{"compound": "Bi2Lu", "space_group": "Cmce", "method": "LAK", "remark": "doubtful: it includes the strain energy of another functional's geometry", "ΔHf [eV atom⁻¹]": -0.21}
{"compound": "ordered Na2S0.5Se0.5", "space_group": "P4/mmm", "system": "under biaxial strain of -1% in the (001) plane", "method": "DFT (LDA)", "electron effective mass m* [m_e]": 0.24}
{"compound": "ordered Ge2.5Sn0.5N4", "space_group": "Pm", "method": "rev-vdW-DF2", "electron effective mass m* [m_e]": 0.21}
{"compound": "MgZnCl4", "system": "sheet", "method": "SCAN", "remark": "doubtful: it includes the strain energy of another functional's geometry", "ΔHf [eV atom⁻¹]": -1.72}
{"compound": "AgAl", "space_group": "R-3m", "system": "-3% uniaxial strain along [1-100], other dimensions held", "method": "EAM (force field)", "ΔE vs. the undeformed cell [meV atom⁻¹]": 8.995, "stress along the uniaxial loading direction (positive for tension) [GPa]": -6.109}
{"compound": "La2TiRuO6", "space_group": "P4/mmm", "system": "at 6 GPa", "method": "DFT-r2SCAN", "volumetric strain [%]": -2.747}
{"compound": "WNbCN", "space_group": "Pmm2", "system": "under biaxial strain of -1.5% in the (010) plane", "method": "DFT (LDA)", "DOS within ~0.2 eV of EF [states/eV per atom]": 0.118}
{"compound": "ordered GeZr0.5Ti0.5O3", "space_group": "Pmm2", "method": "DFT-r2SCAN", "remark": "doubtful", "direction-averaged hole mass mh (harmonic mean) [m_e]": 0.685}
{"compound": "CuAu3", "space_group": "Pm-3m", "method": "DFT-r2SCAN", "average Fermi velocity [10⁵ m/s]": 8.969}
{"compound": "W3VS8", "space_group": "Pmm2", "method": "DFT-PBE", "remark": "doubtful: it includes the strain energy of another functional's geometry", "ΔHf [eV atom⁻¹]": -0.81}
{"compound": "MgZn6O7", "space_group": "C2/m", "system": "-2.4% uniaxial strain along [010]", "method": "rigid-ion Morse (force field)", "mean atomic volume [A^3/atom]": 9.0}
{"compound": "BiLuNaI", "space_group": "P4/mmm", "method": "MACE-MPA-0 (machine-learned potential)", "bulk modulus B [GPa]": 35}
{"compound": "PbSc2S4", "space_group": "Pnma", "system": "+1% uniaxial strain parallel to [001]", "method": "DFT-PBE", "ΔE vs. the undeformed cell [meV atom⁻¹]": 0.567, "stress along the uniaxial loading direction (positive for tension) [GPa]": 0.887}
{"compound": "GaYO3", "space_group": "R3c", "method": "DFT-PBE", "lowest zone-center optical phonon frequency (negative if imaginary) [1/cm]": 154.1}
{"compound": "rhombohedral antimony", "method": "DFT (LDA)", "remark": "doubtful: it includes the strain energy of another functional's geometry", "energy relative to the Pm-3m phase [meV atom⁻¹]": -48.92}
{"compound": "monoclinic zirconium dioxide", "system": "+2.4% [100] uniaxial strain, lateral dimensions fixed", "measured": "unstrained ZrO2 (P21/c): band gap 5.5 eV", "method": "DFT (LDA)", "calculated band gap Eg [eV]": 3.42}
{"compound": "Cu5In3O4", "space_group": "C2", "method": "DFT-r2SCAN", "mean atomic volume [A^3/atom]": 16.6}
{"compound": "TiSiO4", "space_group": "P-3m1", "method": "DFT-HSE06", "calculated minimum direct energy gap [eV]": 4.944}
{"compound": "MoTaSe4", "space_group": "P-6m2", "method": "DFT (LDA)", "calculated band gap Eg [eV]": 0.00}
{"compound": "Cr2Ni3B6", "space_group": "Amm2", "method": "DFT-PBE", "mean atomic volume [A^3/atom]": 8.0}
{"compound": "demicheleite-(Br) (bismuth sulfide bromide)", "space_group": "Pnma", "method": "revPBE+D3(BJ)", "electron effective mass m* [m_e]": 0.39}
{"compound": "BaHfGe2Cl", "space_group": "Cc", "system": "-2.4% uniaxial strain along [100]", "method": "DFT-r2SCAN", "mean atomic volume [A^3/atom]": 26.2}
{"compound": "HfSe2", "space_group": "P63/mmc", "measured": "HfSe2 (P-3m1): density 7.46 g/cm³", "method": "PBE+D3(BJ)", "density [g cm⁻³]": 7.714, "average nearest-neighbor distance [Å]": 2.687, "lattice parameter a [Å]": 3.634, "unit-cell edge length c [Å]": 12.66, "shortest Hf nearest-neighbor distance [Å]": 2.687}
{"compound": "AlPrO2S", "space_group": "P4/mmm", "method": "PET-OMat-S (machine-learned potential)", "mean atomic volume [A^3/atom]": 14.1}